Calculated properties

SevenNet-0 (machine-learned potential) run on SrZnSn2O6 (P4/mmm) (remark: without LO-TO splitting) finished: maximum zone-center phonon frequency (no LO-TO splitting) = 775 1/cm
LDA run on zinc blende GeC (F-43m), +3.6% uniaxial strain along [111], other dimensions held (remark: doubtful: it includes the strain energy of another functional's geometry) finished: strain energy Es = 42.16 meV per atom
SCAN run on rhombohedral NbKO3 (R3m), -1% biaxial strain in the (0001) plane finished: average volume per atom = 13 Å³/atom; vs experiment: unstrained NbKO3 (P4mm): volume 12.98 Å³/atom (diffraction)
r2SCAN run on Cr2Ca2O5 (Pbam), +1% biaxial strain in the (001) plane (remark: not the ground state) finished: lattice parameter a = 5.402 Å, lattice parameter b = 10.13 Å, unit-cell parameter c = 3.875 Å, ρ_calc = 4.136 g/cm³, average nearest-neighbor distance = 2.010 Å, minimum first-shell distance around O = 1.872 Å
Stillinger-Weber (force field) run on Zn7S2Se5 (R3m) finished: shear modulus (VRH average) = 29.85 GPa, polycrystalline Young's modulus (Hill) = 78.92 GPa, C11 = 114.7 GPa, C12 = 54.03 GPa, C13 = 51.69 GPa, C33 = 121.9 GPa
PET-OMAD-S (machine-learned potential) run on Al3B5C (Amm2), -1.5% biaxial strain in the (001) plane finished: average volume per atom = 8 Å³/atom
LDA run on NiBr3 (R-3) finished: magnetic moment = 0.2 Bohr magnetons per atom
AM05 run on PdRuGe (P4/nmm), +1.5% biaxial strain in the (001) plane finished: magnetic moment = 0.0 Bohr magnetons per atom